DFT results

## TaTiSi2 (Cmmm)
PBE results
average volume per atom: 15.4 Å³/atom

## MgZnO2 (C2)
PBEsol results
average volume per atom: 11.9 Å³/atom

## Fe5Y (P6/mmm)
SevenNet-0 (machine-learned potential) results
average volume per atom: 14.4 Å³/atom
lab value: volume 13.90 Å³/atom (diffraction)

## Al2C2TiW3 (P-6m2)
MACE-MPA-0 (machine-learned potential) results
average volume per atom: 13.4 Å³/atom

## AgNi2Sn (Fm-3m)
optB88-vdW results
average volume per atom: 15.0 Å³/atom

## TiS2 (P-3m1)
LDA results
average volume per atom: 17.3 Å³/atom
lab value: volume 18.96 Å³/atom (diffraction)

## C4TaTi5 (P3m1)
PBE results
average volume per atom: 12.5 Å³/atom

## CoMo3 (R-3m)
EAM (force field) results
remark: not the ground state
average volume per atom: 14.9 Å³/atom

## ordered Si0.5Ge0.4Sn0.1 (R3m), at 4 GPa
PBEsol results
average volume per atom: 21.3 Å³/atom

## CdCu (Pm-3m), +0.5% biaxial strain in the (001) plane
LAK results
average volume per atom: 17.2 Å³/atom

## 3C-SiC (F-43m), at 7.5 GPa
PBE results
average volume per atom: 10.2 Å³/atom
lab value: SiC (F-43m) at ambient pressure: volume 10.35 Å³/atom (diffraction)

## C4Ge2Si3Sn3 (P3m1), +0.5% uniaxial strain along [1-100]
rev-vdW-DF2 results
average volume per atom: 16.9 Å³/atom

## perovskite BaS3Zr (Pnma), -3% biaxial strain in the (010) plane
PET-OMat-S (machine-learned potential) results
average volume per atom: 24.6 Å³/atom

## BInNP (P-6m2)
PET-OMAD-S+D3(BJ) (machine-learned potential) results
average volume per atom: 16.1 Å³/atom

## CoS (P63/mmc)
PBEsol results
average volume per atom: 14.3 Å³/atom

## InGaCuO4 (R3m), +0.75% uniaxial strain along [11-20]
PBE results
average volume per atom: 12.1 Å³/atom

## CSiV2 (R-3m), +2.25% biaxial strain in the (0001) plane
PBEsol results
average volume per atom: 11.6 Å³/atom

## In5N8Y3 (Cmm2), -1.2% biaxial strain in the (001) plane
PET-OMAD-S (machine-learned potential) results
average volume per atom: 13.0 Å³/atom

## SnGe3 (R3m), -1% uniaxial strain along [11-20]
r2SCAN results
average volume per atom: 25.7 Å³/atom

## HfN4Nb2Ti (P2/m), -1% uniaxial strain along [001]
PBEsol results
average volume per atom: 10.4 Å³/atom

## In3PSb2 (I4/mmm), -0.8% uniaxial strain along [100]
r2SCAN results
average volume per atom: 25.8 Å³/atom

## ordered Sn0.5Ge0.5Se2 (P-1)
PBE+D3(BJ) results
average volume per atom: 23.8 Å³/atom

## MoSe6Te2W3 (P3m1), -1.5% biaxial strain in the (0001) plane
LDA results
average volume per atom: 20.2 Å³/atom

## NiRuSi4 (R-3m)
PBE results
average volume per atom: 14.3 Å³/atom

## ordered Si0.5Ge0.5 (P-3m1), +2.4% biaxial strain in the (0001) plane
PBEsol results
average volume per atom: 22.3 Å³/atom

## AlB3N2P2 (Cm)
GFN1-xTB (tight binding) results
average volume per atom: 10.5 Å³/atom

## Ga4N3P (Imm2)
LDA results
average volume per atom: 13.3 Å³/atom

## MgNaP (P4/nmm)
PBEsol results
average volume per atom: 21.1 Å³/atom

## TiMoPt2Ni2 (C2/m), +1% biaxial strain in the (001) plane
PBE results
average volume per atom: 14.2 Å³/atom

## Fe3O10P2 (C2/m)
PBE results
average volume per atom: 11.6 Å³/atom

## naumannite (Ag2Se), +1.5% biaxial strain in the (001) plane
LDA results
remark: doubtful: it relaxed to a cell whose proportions differ from the given one's by over 8%
average volume per atom: 18.9 Å³/atom
lab value: unstrained Ag2Se (P212121): volume 19.80 Å³/atom (diffraction)

## AlLi3SrTe4 (P-43m), -2% biaxial strain in the (001) plane
PBE results
average volume per atom: 31.2 Å³/atom